First-principles data

ZnP2N4 in #148; r2SCAN meta-GGA; cell volume per atom 10.6 A^3/atom
Sc6WO12 in #148; HSE06 hybrid DFT; cell volume per atom 11.3 A^3/atom; vs measured: volume 11.64 Å³/atom (diffraction)
RhIrTeO6 in #102; HSE06 hybrid DFT; cell volume per atom 10.8 A^3/atom
LiBiSe2 in #92; HSEsol; cell volume per atom 23.6 A^3/atom